How well do first-principles methods describe ThRhAl (P-62m)?

Lattice constant c. In the lab it is 4.12 Å and 4.12 Å (Fe2P type). Calculations give 4.158 Å with r2SCAN.

Lattice constant a. Experiment gives 7.183 Å (Fe2P type) and 7.183 Å. Calculations give 7.163 Å with r2SCAN.